## beta-MgMoO4 (space group C2/m), interstitial Be
r²SCAN, against HSE06's band edges results
acceptor ionization energy ΔEA from the valence band edge: 4.55 eV
deepest defect transition level, from the nearer of the VBM and CBM: 2.16 eV

## ZrSn2S4 (space group Pbam)
HSE06 results
calculated energy band gap: 1.48 eV

## (02-3) Cr7YNd8O24 surface (space group P-1)
r2SCAN results
remark: 4f levels left out
VBM depth below vacuum: 4.62 eV

## Cu2ZnSnS4 (copper zinc tin sulfide) (space group I-42m)
r²SCAN+rVV10 results
ρ_calc: 4.66 g/cc
energy relative to the most stable decomposition products: 7 meV per atom
cohesive energy Ec: 3.77 eV/atom
expt.: density 4.54 g/cm³ (kesterite, powder, measured density, not X-ray, direct density measurement)

## Ti3ON (space group Imm2)
r2SCAN results
bulk modulus: 205 GPa

## Ga4CdSb4Se (space group Cm)
r²SCAN+rVV10, averaged at 300 K results
average effective mass of holes: 0.22 m_0

## Hg5SeS4 (space group R3m)
r2SCAN results
bulk modulus: 56 GPa

## (011) MnHf24Si15 surface (space group Imm2)
r2SCAN results
surface energy σ: 2.19 J m⁻²

## monoclinic yttrium(III) oxide
r2SCAN results
V/N: 13.8 Å³ per atom
expt.: Y2O3 (Ia-3): volume 15.07 Å³/atom (298 K, diffraction)

## AgMg2GaSe4 (space group I-42m)
DD-RSH-CAM results
bandgap calculated with the DD-RSH-CAM functional: 3.18 eV

## Ti2Ba5N6 (space group P-1)
HSE06 results
calculated minimum direct band gap: 2.49 eV
calculated band gap in the presence of spin-orbit coupling: 2.41 eV
ρ_calc: 5.54 g/cc
energy relative to the most stable decomposition products: -38 meV per atom

## SnHgTl2Se4 (space group I-42m)
HSE06 results
V/N: 29.3 Å³ per atom